DFT results

Cr3CoS4Br4, nanosheet, uniaxially strained by +2.4% along a shortest lattice vector by GGA-PBE → computed band gap 0.0 eV
Sr2ZrHfO6 (strontium zirconium hafnium oxide) in I4/m by HSE06@PBE → computed band gap 5.8 eV
Ga4SbP3 in P-43m, on the lattice of Al4SbP3 by GGA-PBE → computed band gap 0.3 eV
zinc-blende BP, ε_biax = -3% in the (111) plane by GW (G0W0@PBE) → computed band gap 1.6 eV [experiment: unstrained BP (zinc blende, F-43m): band gap = 2.0 eV]
ZrPtS2Se2, nanosheet, biaxial strain ε∥ = +3.2% by GGA-PBE → computed band gap 0.8 eV
ordered Mg0.25Cd0.75O in Cm by HSE06 hybrid DFT → computed band gap 1.7 eV
CdSnO3 (cadmium tin oxide) in C2/m, ε_biax = -3% in the (010) plane by HSE06@PBE → computed band gap 1.9 eV [experiment: unstrained CdSnO3 (Pnma): band gap = 3.0 eV (powder)]
MoPtSi (molybdenum platinum silicide) in F-43m by DFT-LDA → computed band gap 0.0 eV
Pd4Al3Ge (palladium aluminum germanide) in R3 by r2SCAN meta-GGA → computed band gap 0.0 eV
Ta3V3N4 (tantalum vanadium nitride) in P4mm by LAK → computed band gap 0.0 eV
M'-type YTaO4, uniaxially strained by -1% along [010] by GGA-PBEsol → computed band gap 3.9 eV [experiment: YTaO4 (P2/c): optical gap = 5.1 eV (at an unstated temperature, from absorption and luminescence, on a powder)]
chalcopyrite AgAlTe2, ε_biax = +0.8% in the (001) plane by HSE06@PBE → computed band gap 1.8 eV [experiment: unstrained AgAlTe2 (chalcopyrite, I-42d): band gap = 2.2 eV]
In2GaAlAs4 (indium gallium aluminum arsenide) in R3m by SCAN → computed band gap 0.2 eV
intermetallic Ir4CoCu4Al7 in Cmm2, ε_biax = -2.25% in the (100) plane by GGA-PBEsol → computed band gap 0.0 eV
ordered MoSe0.5Te1.5, nanosheet, uniaxial strain of +1% parallel to the shortest primitive vector, no Poisson relaxation by r2SCAN meta-GGA → computed band gap 1.2 eV
BiGa2AlN4 (bismuth gallium aluminum nitride) in Pm by revTPSS → computed band gap 0.0 eV